DFT results

1. gamma'-molybdenum monocarbide (space group No. 194): DFT (PBEsol) formation energy -0.12 eV/atom [experiment: MoC (phase not stated): formation enthalpy -2 kcal/mol (298 K)]
2. LiPd4In (space group F-43m): PET-MAD-S 1.6 (machine-learned potential) shear modulus (Hill average) 40.06 GPa, Young's modulus (Hill average) 107.7 GPa, elastic constant C11 145.3 GPa, elastic constant C12 99.59 GPa, elastic constant C44 58.35 GPa, highest zone-centre vibration of the computed cell 319.1 cm⁻¹
3. PdCoB2 (space group No. 14), (2,2) superlattice: AM05 (remark: doubtful: it includes the strain energy of another functional's geometry) formation energy -0.19 eV/atom
4. Pd2AlGa (space group P4/mmm), 2 + 2 superlattice: DFT (LDA) volume 13.9 Å³/atom
5. NiCrW (space group No. 74): DFT (r2SCAN) volume 12.4 Å³/atom
6. PtCo3 (space group No. 139): DFT (PBEsol) lattice constant a 3.610 Å, lattice constant c 7.176 Å, density 13.21 g/cm³, mean distance to the nearest neighbour 2.545 Å, mean distance from Co to its 12 nearest neighbours 2.547 Å
7. WC-type molybdenum mononitride: DFT (r2SCAN) density 9.026 g/cm³, mean distance to the nearest neighbour 2.182 Å, lattice constant a 2.865 Å, lattice constant c 2.845 Å, mean distance from Mo to its 6 nearest neighbours 2.182 Å [experiment: a = 2.87, c = 2.81 Å (Bh); MoN (hexagonal): density 9.2 g/cm³ (298 K)]
8. LaPt4 (space group I4/mmm): LAK density of states within about 0.4 eV of the Fermi level 1.107 states/eV per atom
9. Ni2Rh4WTa (space group No. 38), (1,1) superlattice: DFT (PBEsol) density of states within about 0.4 eV of the Fermi level 0.636 states/eV per atom, highest zone-centre vibration of the computed cell 281.6 cm⁻¹
10. RbCsBr2Cl4 (space group No. 166), (2,2) superlattice: hybrid DFT (HSE06) formation energy -1.11 eV/atom
11. Cu2MgCa (space group No. 123): DFT (PBEsol) formation energy -0.02 eV/atom
12. ZrCuSiP (space group P4/nmm): DFT (r2SCAN) lattice constant a 3.578 Å, lattice constant c 9.510 Å, density 5.833 g/cm³, mean distance to the nearest neighbour 2.513 Å, mean distance from Si to its 8 nearest neighbours 2.672 Å [experiment: a = 3.566, c = 9.421 Å (powder X-ray diffraction)]
13. cubic calcium metagermanate perovskite: DFT (r2SCAN) formation energy -2.42 eV/atom [experiment: CaGeO3 (triclinic, P-1): formation enthalpy -2.6642 eV/atom (298 K)]
14. Ba2LiCuAs2 (space group Amm2), 2 + 2 superlattice: PET-MAD-S 1.6 (machine-learned potential) bulk modulus 35 GPa
15. InTlCu2Se4 (space group No. 82), (1,1) superlattice: PET-OMat-S (machine-learned potential) shear modulus (Hill average) 19.02 GPa, Young's modulus (Hill average) 50.60 GPa, highest zone-centre vibration of the computed cell 188.6 cm⁻¹, Poisson's ratio (Hill average) 0.330, longitudinal speed of sound in a polycrystal 3.510 km/s, transverse speed of sound in a polycrystal 1.767 km/s
16. InAlB4 (space group No. 51), (2,2) superlattice: DFT (PBEsol) bulk modulus 166 GPa